AgCuIn (I4mm), -3% biaxial strain in the (100) plane by hybrid DFT (HSE06) → theoretical E$_{g}$ 0.00 eV
Cu1 Ir3 (R-3m) by WC → theoretical E$_{g}$ 0.00 eV
Mg1 Se2 Zn1 (R-3m), biaxially strained by -2% in the (0001) plane by hybrid DFT (HSE06) → theoretical E$_{g}$ 1.13 eV
AgAlTeSe (I212121) by WC → theoretical E$_{g}$ 0.97 eV
As1 K1 Na1 Rb1 (P6$_{3}$mc) by DFT (r2SCAN) → theoretical E$_{g}$ 0.55 eV
Ca2V2O7 (C2/m) by PBEsol0 → theoretical E$_{g}$ 5.51 eV; vs experiment: Ca2V2O7 (P-1): band gap 2.67 eV (powder, UV-visible absorption edge)
Cu2 Ge4 V1 Zr1 (P4mm) by hybrid DFT (HSE06) → theoretical E$_{g}$ 0.00 eV
Cd4 Sr1 Y1 (I-4m2) by hybrid DFT (HSE06) → theoretical E$_{g}$ 0.00 eV
Ba3 Nb2 O9 Sr1 (P-3m1), biaxially strained by -2.4% in the (0001) plane by hybrid DFT (HSE06) → theoretical E$_{g}$ 4.53 eV
Hf4RhZn (P4/mmm), +2% biaxial strain in the (001) plane by TM → theoretical E$_{g}$ 0.00 eV
yttrium sulfide (P-3m1) by hybrid DFT (HSE06) → theoretical E$_{g}$ 2.66 eV; vs experiment: Y2S3 (monoclinic, P21/m): band gap 2.58 eV
CuAl2-type iron digermanide by r2SCAN+rVV10 → theoretical E$_{g}$ 0.00 eV; vs experiment: band gap 0 eV (metallic, no gap)
Cu1 La1 N1 (P4$_{2}$/mmc) by BEEF-vdW → theoretical E$_{g}$ 0.00 eV
Al2 As1 B1 P2 (I-4m2) by B1WC → theoretical E$_{g}$ 1.58 eV
manganese hexafluorotitanate (Fm-3m) by DD-r2SCANH → theoretical E$_{g}$ 6.72 eV
Rh1 Zr3 (Pm-3n) by DFT (PBEsol) → theoretical E$_{g}$ 0.00 eV; vs experiment: Rh1 Zr3 (phase not stated): band gap 0 eV (a metal, no gap)
BiAsTe (C2/m), at 1 GPa by HSE06+D3(BJ) → theoretical E$_{g}$ 0.00 eV
rhombohedral barium titanate by hybrid DFT (HSE06) → theoretical E$_{g}$ 3.80 eV; vs experiment: BaTiO3 (perovskite, P4mm): band gap 3.3 eV (approximate)
Cd1 La2 O6 V1 (R-3), cell parameters taken from MgLa$_{2}$VO$_{6}$ by r2SCAN+D3(BJ) → theoretical E$_{g}$ 0.58 eV
Ag1 Cu1 Sr1 Zn1 (R3m) by HSEsol → theoretical E$_{g}$ 0.00 eV
Hf2TaNbGe2 (Immm) by HISS → theoretical E$_{g}$ 0.00 eV
Rh1 Se1 Y1 (F-43m) by WC → theoretical E$_{g}$ 0.00 eV
Ag1 As4 Ba4 Li3 (Imm2), cell parameters taken from Ba$_{4}$Li$_{3}$AgP$_{4}$ by r2SCAN+rVV10 → theoretical E$_{g}$ 0.89 eV
F6 Hf1 Hg1 (R-3) by hybrid DFT (HSE06) → theoretical E$_{g}$ 5.81 eV
As1 Ga1 In1 Sb1 (P2$_{1}$/m) by hybrid DFT (HSE06) → theoretical E$_{g}$ 0.00 eV
Hg4 S1 Te3 (C2/m), cell parameters taken from Sn$_{4}$STe$_{3}$ by hybrid DFT (HSE06) → theoretical E$_{g}$ 0.00 eV
Br1 Cs1 O6 Pd1 (P312) by MN12-L → theoretical E$_{g}$ 2.80 eV
Br2 O1 Te1 (Pca2$_{1}$) by DFT (LDA) → theoretical E$_{g}$ 1.79 eV
Ba1 Rh2 Sb2 (I4/mmm) by r2SCAN+D3(BJ)+SOC → theoretical E$_{g}$ 0.00 eV
Br2 Cs2 I4 Na1 Rh1 (C2/m) by hybrid DFT (HSE06) → theoretical E$_{g}$ 2.27 eV
TiGe (P213), on the lattice of CrGe by hybrid DFT (HSE06) → theoretical E$_{g}$ 0.00 eV
SrMg2P2 (P-3m1), +1.6% uniaxial strain along [0001] by N12-SX → theoretical E$_{g}$ 2.10 eV